When zinc silicon nitride (ZnSiN$_{2}$) (P3m1) (+0.5% [0001] uniaxial strain) is calculated with PBEsol, the lattice parameter along the a axis is 3.041 Å, the length of lattice vector c is 5.236 Å, the ρ$_{calc}$ is 4.811 g cm⁻³, the ⟨d$_{NN}$⟩ is 1.782 Å, the min. Si–1NN distance is 1.656 Å and the d$_{max}$ from Si to its first coordination shell is 1.656 Å.
We ran PBEsol on HfWO$_{4}$ (Pc) and found that its lattice parameter along the a axis is 5.005 Å, its cell length b is 5.011 Å, its length of lattice vector c is 5.284 Å, its ρ$_{calc}$ is 10.94 g cm⁻³, its ⟨d$_{NN}$⟩ is 2.039 Å and its β (conventional cell) is 102.5 deg.
We ran PBEsol on YSc$_{4}$In$_{3}$N$_{8}$ (Pm) ((001) plane strained biaxially by +2%) and found that its lattice parameter along the a axis is 5.743 Å, its cell length b is 3.322 Å, its length of lattice vector c is 10.61 Å, its ρ$_{calc}$ is 6.032 g cm⁻³, its ⟨d$_{NN}$⟩ is 2.276 Å and its min. In–1NN distance is 2.300 Å.
When CaSc2NbO6 (R32) (at 3 GPa) is calculated with PBE, the lattice parameter along the a axis is 5.616 Å, the length of lattice vector c is 13.61 Å, the ρ$_{calc}$ is 4.275 g cm⁻³, the ⟨d$_{NN}$⟩ is 1.996 Å, the min. O–1NN distance is 1.928 Å and the d$_{max}$ from O to its first coordination shell is 2.211 Å.
We ran PBEsol on In$_{2}$Ga$_{3}$NAs$_{4}$ (R3m) and found that its lattice parameter along the a axis is 3.976 Å, its length of lattice vector c is 49.28 Å, its ρ$_{calc}$ is 5.555 g cm⁻³ and its ⟨d$_{NN}$⟩ is 2.364 Å.
We ran PBEsol on SnSi$_{3}$CGe$_{3}$ (Cm) ((010) plane strained biaxially by -0.75%) and found that its lattice parameter along the a axis is 12.46 Å, its cell length b is 3.804 Å, its length of lattice vector c is 6.601 Å, its ρ$_{calc}$ is 4.662 g cm⁻³, its ⟨d$_{NN}$⟩ is 2.191 Å and its min. Si–1NN distance is 1.890 Å.
We ran PBEsol on Sn5SiGe6 (P3m1) (-2% biaxial strain in the (11-20) plane) and found that its lattice parameter along the a axis is 4.214 Å, its length of lattice vector c is 20.42 Å, its ρ$_{calc}$ is 5.498 g cm⁻³, its ⟨d$_{NN}$⟩ is 2.507 Å, its min. Sn–1NN distance is 2.592 Å and its d$_{max}$ from Sn to its first coordination shell is 2.783 Å.
We ran PBE on Al$_{3}$PAs$_{2}$ (Imm2) (at a pressure of 3 GPa) and found that its lattice parameter along the a axis is 3.954 Å, its cell length b is 11.85 Å, its length of lattice vector c is 5.583 Å, its ρ$_{calc}$ is 3.323 g cm⁻³, its ⟨d$_{NN}$⟩ is 2.391 Å and its min. P–1NN distance is 2.362 Å.
We ran PBEsol on In2PSb (R-3m) and found that its lattice parameter along the a axis is 3.937 Å, its length of lattice vector c is 21.26 Å, its ρ$_{calc}$ is 6.672 g cm⁻³ and its ⟨d$_{NN}$⟩ is 2.809 Å.
Experimentally, Mn2V2O7 (C2/m) has a = 6.713, b = 8.725, c = 4.969 Å (beta, monoclinic, diffraction, on the paper's own axes) and a density of 3.8 g/cm³ (thortveitite type, X-ray). We ran r2SCAN on β-Mn2V2O7 (C2/m) and found that its lattice parameter along the a axis is 6.390 Å, its cell length b is 8.720 Å, its length of lattice vector c is 5.010 Å, its ρ$_{calc}$ is 3.937 g cm⁻³, its ⟨d$_{NN}$⟩ is 1.795 Å and its β (conventional cell) is 101.9 deg.
Experiment gives Ga (Cmce) a = 4.521, b = 7.662, c = 4.527 Å (293 K, on the paper's own axes). Experiment gives unstrained Ga (orthorhombic, Cmce) a density of 5.907 g/cm³ (293 K). When α-gallium (+0.8% [010] uniaxial strain) is calculated with PBEsol, the lattice parameter along the a axis is 4.489 Å, the cell length b is 7.707 Å, the length of lattice vector c is 4.506 Å, the ρ$_{calc}$ is 5.942 g cm⁻³, the ⟨d$_{NN}$⟩ is 2.504 Å and the min. Ga–1NN distance is 2.504 Å.
When In$_{5}$P$_{2}$As$_{3}$ (R3m) ((11$\bar{2}$0) plane strained biaxially by +1.5%) is calculated with PBEsol, the lattice parameter along the a axis is 4.285 Å, the length of lattice vector c is 52.77 Å, the ρ$_{calc}$ is 5.176 g cm⁻³, the ⟨d$_{NN}$⟩ is 2.598 Å, the min. P–1NN distance is 2.573 Å and the d$_{max}$ from P to its first coordination shell is 2.606 Å.
We ran PBEsol on Si$_{3}$C$_{2}$Ge (Cm) and found that its lattice parameter along the a axis is 14.54 Å, its cell length b is 3.133 Å, its length of lattice vector c is 7.005 Å, its ρ$_{calc}$ is 3.860 g cm⁻³, its ⟨d$_{NN}$⟩ is 1.976 Å and its β (conventional cell) is 102.8 deg.
We ran PBE on CrFeNi$_{2}$P$_{2}$ (P$\bar{6}$2m) and found that its lattice parameter along the a axis is 5.817 Å, its length of lattice vector c is 6.913 Å, its ρ$_{calc}$ is 7.063 g cm⁻³, its ⟨d$_{NN}$⟩ is 2.254 Å, its min. Cr–1NN distance is 2.356 Å and its d$_{max}$ from Cr to its first coordination shell is 2.703 Å.
Experimentally, unstrained Na2SrGeS4 (trigonal, R3c) has a density of 2.998 g/cm³ (calculated from lattice parameters). When Na2SrGeS4 (I-42m) (-1.5% uniaxial strain along [001]) is calculated with r2SCAN, the lattice parameter along the a axis is 7.179 Å, the length of lattice vector c is 7.396 Å, the ρ$_{calc}$ is 2.914 g cm⁻³, the ⟨d$_{NN}$⟩ is 2.445 Å, the min. Ge–1NN distance is 2.221 Å and the d$_{max}$ from Ge to its first coordination shell is 2.221 Å.
We ran PBE+D3(BJ) on WMoS2Se2 (P3m1) (+1.5% biaxial strain in the (0001) plane) and found that its lattice parameter along the a axis is 3.261 Å, its length of lattice vector c is 12.36 Å, its ρ$_{calc}$ is 7.322 g cm⁻³, its ⟨d$_{NN}$⟩ is 2.458 Å, its min. Se–1NN distance is 2.530 Å and its d$_{max}$ from Se to its first coordination shell is 2.538 Å.
We ran PBEsol on AlGaCO (R3m) and found that its lattice parameter along the a axis is 3.244 Å, its length of lattice vector c is 15.72 Å, its ρ$_{calc}$ is 4.335 g cm⁻³, its ⟨d$_{NN}$⟩ is 1.930 Å, its min. C–1NN distance is 1.917 Å and its d$_{max}$ from C to its first coordination shell is 1.922 Å.
In the lab, InF3 (R-3c) shows a = 5.419, c = 14.43 Å (VF3 type). When indium(III) fluoride (InF$_{3}$) (R$\bar{3}$c) is calculated with r2SCAN, the lattice parameter along the a axis is 5.246 Å.
We ran PBEsol on Lu2AgTl (Fm-3m) (at 6 GPa) and found that its lattice parameter along the a axis is 7.018 Å, its ρ$_{calc}$ is 12.73 g cm⁻³, its ⟨d$_{NN}$⟩ is 3.039 Å, its min. Tl–1NN distance is 3.039 Å, its d$_{max}$ from Tl to its first coordination shell is 3.039 Å and its relative change in volume ΔV/V$_{0}$ is -6.394 %.
We ran PBEsol on Cd$_{3}$S$_{2}$Se (Imm2) and found that its lattice parameter along the a axis is 4.177 Å, its cell length b is 12.54 Å, its length of lattice vector c is 5.907 Å, its ρ$_{calc}$ is 5.156 g cm⁻³ and its ⟨d$_{NN}$⟩ is 2.539 Å.
When V$_{2}$WGe$_{6}$ (C222) is calculated with PBE, the lattice parameter along the a axis is 4.853 Å, the cell length b is 8.399 Å, the length of lattice vector c is 6.647 Å, the ρ$_{calc}$ is 8.844 g cm⁻³ and the ⟨d$_{NN}$⟩ is 2.605 Å.
We ran PBEsol on MoCr2Si6 (C222) (-0.5% biaxial strain in the (010) plane) and found that its lattice parameter along the a axis is 4.449 Å, its cell length b is 7.720 Å, its length of lattice vector c is 6.373 Å, its ρ$_{calc}$ is 5.589 g cm⁻³, its ⟨d$_{NN}$⟩ is 2.459 Å and its min. Cr–1NN distance is 2.437 Å.
When Li2AgCl3 (Immm) (+0.8% biaxial strain in the (100) plane) is calculated with PBEsol, the lattice parameter along the a axis is 3.643 Å, the cell length b is 5.279 Å, the length of lattice vector c is 11.28 Å, the ρ$_{calc}$ is 3.493 g cm⁻³, the ⟨d$_{NN}$⟩ is 2.547 Å and the min. Li–1NN distance is 2.506 Å.
Measurements on unstrained ZrSiS (tetragonal layered, P4/nmm) find a = 3.546, c = 8.055 Å. Measurements on unstrained ZrSiS (tetragonal, P4/nmm) find a density of 4.96 g/cm³ (calculated from X-ray cell). We ran PBEsol on zirconium silicon sulfide (ZrSiS) (P4/nmm) ((001) plane strained biaxially by -1.2%) and found that its lattice parameter along the a axis is 3.481 Å, its length of lattice vector c is 8.062 Å, its ρ$_{calc}$ is 5.147 g cm⁻³, its ⟨d$_{NN}$⟩ is 2.564 Å, its min. Si–1NN distance is 2.461 Å and its d$_{max}$ from Si to its first coordination shell is 2.788 Å.